Within DFT-r2SCAN, the (001) surface of AlLa3Mg (No. 63) (5.4 Å film) is found to have a calculated band gap of 0.00 eV.
A (010) surface slab of Ni2VGe (about 8 Å thick (on the ordered crystal's own axes)) was studied in LDA (VWN), where its electronic density of states near the Fermi level (within about 0.2 eV) equals 0.810 states/eV per atom.
The (11-20) surface of Sc2PBi (No. 194) (5.7 Å film) was studied in DFT-HSE06, where its ionisation energy equals 4.41 eV.
La2CuSn4 (Pm) was studied in vdW-DF2, where its electronic density of states near the Fermi level (within about 0.4 eV) equals 0.354 states/eV per atom.
Measurements on undoped AgAlS2 (I-42d) find a band gap of 3.13 eV (single crystal, room-temperature gap). Bi substituting for Ag in chalcopyrite AgAlS2 (I-42d) (1 in 8) was studied in DD-r2SCANH (remark: doubtful), where its calculated largest Eg near the Fermi energy equals 1.815 eV.
Within DFT-PBEsol, a neutral Sb vacancy (next to 5 Ag, 2 In and 2 Sn) in Ag10In3SnSb2 (Pm) (32-atom cell) is found to have an electronic density of states near the Fermi level (within about 0.4 eV) of 0.335 states/eV per atom.
Within DFT-HSE06, a neutral Y vacancy in YPd5Ga (P4/mmm) (28-atom cell, from the pure elements) (remark: doubtful: it includes the strain energy of another functional's geometry) is found to have a formation enthalpy of 5.82 eV.
AuNiTi2 (No. 99) was studied in DFT-r2SCAN, where its electronic density of states near the Fermi level (within about 0.4 eV) equals 0.825 states/eV per atom.